Simulation summary

Within PET-MAD-S 1.6 (machine-learned potential), Y$_6$P$_3$TeSe$_2$ (No. 12) (in the unit cell of Sc$_6$P$_3$TeSe$_2$) (remark: without LO-TO splitting) is found to have a highest-frequency Γ mode without LO–TO splitting of 395 1/cm. In experiments on unstrained Ge (diamond cubic, Fd-3m), the highest zone-centre phonon is 300.5 cm⁻¹ (300 K, micro-Raman spectroscopy). 4H-germanium (under uniaxial strain of -0.8% in the [11$\bar{2}$0] direction) was studied in SG4 (remark: without LO-TO splitting), where its highest-frequency Γ mode without LO–TO splitting equals 287 1/cm. Ge4Si3C (Pm) (-1.2% biaxial strain in the (100) plane) was studied in SG4, where its volume per atom equals 18 Å3/atom. Within DFT-r2SCAN, YLuCu$_2$Te$_4$ (No. 10) is found to have a density of 6.730 g/cc, a mean nearest-neighbour (NN) spacing of 2.708 Å, an a of 6.910 Å, a b lattice parameter of 4.308 Å, a c-axis lattice parameter of 7.478 Å and a β (conventional cell) of 92.41 °. Cs$_2$PbH$_4$ (No. 139) was studied in PET-MAD-S 1.6+D3(BJ) (machine-learned potential), where its modulus of rigidity (Hill average) equals 13.33 GPa, its aggregate Young's modulus Y (VRH) equals 31.61 GPa, its elastic stiffness constant C$_{11}$ equals 45.66 GPa, its elastic stiffness constant C$_{12}$ equals 2.62 GPa, its elastic stiffness constant C$_{13}$ equals 4.57 GPa and its elastic stiffness constant C$_{33}$ equals 36.60 GPa. Within DFT-PBEsol, RbCsMgBr$_3$Cl (No. 44) is found to have a mean high-frequency relative permittivity of 2.975 and a direction-averaged n(0) of 1.725. Within DFT-PBEsol, Cu3Sn (P63/mmc) (+0.75% shear strain between [1-100] and [11-20]) is found to have a lowest q = 0 optical phonon frequency ν$_{opt}$ (minus sign if imaginary) of 85.04 1/cm. Within DFT-r2SCAN, RbK2OCl (P4/mbm) is found to have an elastic stiffness constant C$_{13}$ of 12.12 GPa, an elastic stiffness constant C$_{33}$ of 50.84 GPa, an elastic stiffness constant C$_{44}$ of 10.14 GPa, a Poisson's ratio from the Hill-averaged bulk and shear moduli of 0.269, a v$_L$ (polycrystal) of 3.788 km s⁻¹ and an aggregate shear-wave velocity V$_S$ of 2.130 km s⁻¹. Within DFT-HSE06, ordered Hg$_{0.75}$Zn$_{0.25}$Te (No. 38) (pressure: 2 GPa) is found to have a calculated E$_g$ of 0.5 eV. Within DFT-r2SCAN, Ga3AlP3Sb (Amm2) is found to have a lowest q = 0 optical phonon frequency ν$_{opt}$ (minus sign if imaginary) of 57.54 1/cm. CaAl$_2$As$_2$ (No. 166) was studied in DFT (LDA), where its volume per atom equals 22 Å3/atom. Within MACE-MPA-0 (machine-learned potential), AlHf$_2$Ti (No. 123) (in the unit cell of HgHf$_2$Ti) is found to have a lowest q = 0 optical phonon frequency ν$_{opt}$ (minus sign if imaginary) of 75.12 1/cm. ordered In$_{0.25}$Al$_{0.75}$Sb$_{0.5}$As$_{0.5}$ (No. 160) was studied in DFT-r2SCAN (remark: without LO-TO splitting), where its highest-frequency Γ mode without LO–TO splitting equals 368 1/cm. Rb$_2$NbSeCl$_5$ (No. 107) (pressure: 4 GPa) was studied in DFT-HSE06, where its calculated minimum direct energy gap equals 2.334 eV. Within rVV10, SbCl2Br (P1) is found to have a lowest q = 0 optical phonon frequency ν$_{opt}$ (minus sign if imaginary) of 48.95 1/cm. Mn2P (I4/mcm) was studied in DFT-PBEsol, where its average DOS within approximately ±0.2 eV of the Fermi level equals 1.193 states/eV per atom. PbZn$_5$S$_4$Te$_2$ (No. 8) was studied in DFT-r2SCAN, where its enthalpy of formation equals -0.7 eV/atom. AuZn$_5$ (No. 189) ((0001) plane strained biaxially by -1.5%) was studied in MACE-MPA-0 (machine-learned potential), where its lowest q = 0 optical phonon frequency ν$_{opt}$ (minus sign if imaginary) equals 46.07 1/cm. Within DFT-PBEsol, MgYAuAg (No. 216) is found to have a volume per atom of 20 Å3/atom. Within MACE-MPA-0 (machine-learned potential), YSi2Ge2 (P-3m1) is found to have a volume per atom of 20 Å3/atom. Within r2SCAN+rVV10, HfTaNi$_4$Si$_4$ (No. 65) (pressure: 10 GPa) is found to have an average DOS within approximately ±0.2 eV of the Fermi level of 0.508 states/eV per atom. Within DFT-PBEsol, BaMgGa (P4/nmm) is found to have a basal-plane resistivity scaling figure of merit (ρ$_{0λ}$) of 14.29 10⁻¹⁶ Ω m², an out-of-plane (c-axis) ρλ product of 82.17 10⁻¹⁶ Ω m², a Poisson's ratio from the Hill-averaged bulk and shear moduli of 0.256, a v$_L$ (polycrystal) of 3.277 km s⁻¹, an aggregate shear-wave velocity V$_S$ of 1.876 km s⁻¹ and a Θ$_D$ (elastic) of 201.1 K. GeSn$_2$S$_5$Se (No. 156) was studied in mTASK, where its average electron effective mass equals 0.47 m_0. MnFe$_2$In$_3$ (No. 123) was studied in DFT-PBEsol, where its volume per atom equals 16 Å3/atom.